{"compound": "orthorhombic CoWP", "space_group": "Pnma", "method": "DFT-PBEsol", "cell parameter a [angstrom]": 5.738, "lattice constant b [angstrom]": 3.711, "c-axis lattice parameter [angstrom]": 6.684, "D_calc [g/cm^3]": 12.78, "average nearest-neighbour interatomic distance [angstrom]": 2.236, "shortest Co nearest-neighbour distance [angstrom]": 2.169}
{"compound": "rhombohedral ordered AlAs₀.₅Sb₀.₅", "space_group": "R3m", "system": "strained +4.5% in shear between [1-100] and [0001]", "method": "DFT (LDA)", "remark": "without LO-TO splitting", "top zone-centre optical mode [cm-1]": 360}
{"compound": "rhombohedral Li₂TaNbO₆", "space_group": "R-3", "system": "-0.75% uniaxial deformation along [0001]", "method": "DFT-PBE", "directional harmonic mean hole mass ⟨1/m_h*⟩⁻¹ [m_e]": 1.808, "E(ε) − E(0) [meV/atom]": 0.457, "uniaxial stress (tension positive) [GPa]": -1.598}
{"compound": "tetragonal Ca₂H₂ClBr", "space_group": "P4mm", "system": "-1% biaxial strain parallel to (001)", "method": "PBE+D3(BJ)", "cell parameter a [angstrom]": 3.768, "c-axis lattice parameter [angstrom]": 7.397, "D_calc [g/cm^3]": 3.123, "average nearest-neighbour interatomic distance [angstrom]": 2.493, "shortest H nearest-neighbour distance [angstrom]": 2.264, "maximum first-shell bond length around hydrogen [angstrom]": 2.313}
{"compound": "hexagonal ordered Ir₂Si₀.₅Ge₀.₅", "space_group": "P-6m2", "method": "revPBE", "theoretical energy gap [eV]": 0.00}
{"compound": "ordered Hf₀.₅Zr₀.₅Se₂", "system": "two-dimensional (2D) nanosheet", "method": "DFT-PBEsol", "remark": "doubtful: the gap is so narrow that the bands may be inverted", "directional harmonic mean hole mass ⟨1/m_h*⟩⁻¹ [m_e]": 0.154}
{"compound": "rhombohedral AuInSTe", "space_group": "R3m", "method": "PET-OMAD-S (machine-learned potential)", "remark": "without LO-TO splitting", "top zone-centre optical mode [cm-1]": 314}
{"compound": "monoclinic YScSi₂O₇", "space_group": "C2/c", "system": "C2 chemical order, 33% hetero-pairs", "method": "SevenNet-0 (machine-learned potential)", "G_VRH [GPa]": 57.91, "E_Hill [GPa]": 153.6, "Γ-point frequency of the computational cell's topmost phonon branch [cm-1]": 1078, "total energy with respect to the C2 configuration with 100% unlike-atom pairs [meV/atom]": 18.00, "Hill-averaged Poisson ratio": 0.326, "polycrystalline longitudinal sound velocity [km/s]": 7.891}
{"compound": "tetragonal MgSnGe₂O₄", "space_group": "I4mm", "system": "at 1.5 GPa", "method": "rev-vdW-DF2", "volume per atom [Å³/atom]": 15.1}
{"compound": "monoclinic CrMn₃Te₄", "space_group": "C2/m", "method": "DFT (LDA)", "formation enthalpy [eV atom⁻¹]": 0.11}
{"compound": "w-boron nitride", "method": "PET-OMat-S (machine-learned potential)", "remark": "doubtful: it includes the strain energy of another functional's geometry", "ΔE (vs. P63/mmc phase) [meV/atom]": 62.12}
{"compound": "hexagonal SnCdS₂", "space_group": "P-6m2", "method": "rev-vdW-DF2", "D_calc [g/cm^3]": 4.053, "average nearest-neighbour interatomic distance [angstrom]": 2.556, "cell parameter a [angstrom]": 4.107, "c-axis lattice parameter [angstrom]": 16.57, "mean bond length between the Cd site and its 3 nearest neighbours [angstrom]": 2.417}
{"compound": "L10 TiGa", "space_group": "P4/mmm", "method": "PET-MAD-S 1.6 (machine-learned potential)", "volume per atom [Å³/atom]": 15.5}
{"compound": "rocksalt germanium(II) selenide", "method": "DFT-PBEsol", "incompressibility [GPa]": 66, "measured": "GeSe (Pnma): bulk modulus = 37.9 GPa"}
{"compound": "cubic SiAs₂ (silicon diarsenide)", "space_group": "Pa-3", "system": "using the SiP₂ cell parameters", "method": "DFT-PBEsol", "theoretical energy gap [eV]": 0.00}
{"compound": "hexagonal ordered Cs₀.₅Li₀.₅Se", "space_group": "P6₃/mmc", "method": "PET-OMat-S (machine-learned potential)", "remark": "without LO-TO splitting", "top zone-centre optical mode [cm-1]": 234}